Calculated properties

CsBrF6 (R-3m, No. 166) by r2SCAN (remark: without LO-TO splitting) => top optical phonon 559 cm-1; vs lab value: CsBrF6 (R-3): highest zone-centre phonon = 562 cm⁻¹ (powder, Raman)
PdGe2 (Pnnm, No. 58) by r2SCAN => phonon-limited resistivity at 300 K 20.0 μΩ cm
Al5P2AsN2 (I-4m2), at 6 GPa by r2SCAN => lattice constant a 3.584 Å, lattice constant c 23.88 Å, density 3.247 g/cm³, mean distance to the nearest neighbour 2.128 Å, shortest distance from Al to its first shell of neighbours 1.941 Å, longest distance from Al to its first shell of neighbours 2.344 Å
CsMgRhCl6 (P312, No. 149) by PBEsol => volume 29.2 Å³/atom
ScInAl2N4 (P-4m2), at 2.5 GPa by DD-r2SCANH => calculated smallest direct gap 3.741 eV
Tb2Mn3CoSi4 (C222) by PET-OMat-S (machine-learned potential) => volume 15.5 Å³/atom
MnNi2Pt9 (P-3m1, No. 164) by r2SCAN => net moment 0.66 μB/atom
BiSbSiO5 (Cm) by PBEsol => bulk modulus 72 GPa
TaTi2SiC4 (P3m1, No. 156) by PBEsol => volume 12.5 Å³/atom
MoRe8 (I4/mmm, No. 139) by PBEsol => density of states within about 0.2 eV of the Fermi level 1.010 states/eV per atom
Zn4Si (Im-3m, No. 229) by HSE06 => density of states within about 0.2 eV of the Fermi level 0.282 states/eV per atom
ZrMnPt (P4/nmm, No. 129) by PET-OMat-S (machine-learned potential) (remark: not the ground state) => volume 17.5 Å³/atom